{"compound": "wurtzite ZnTe", "space_group": "P63mc", "system": "2 GPa", "expt.": "ZnTe (zinc blende, F-43m) at ambient pressure: highest zone-centre phonon 177 cm⁻¹ (single crystal, 300 K, off-resonance Raman)", "method": "GGA-PBEsol", "remark": "without LO-TO splitting", "highest zone-center phonon [cm-1]": 198}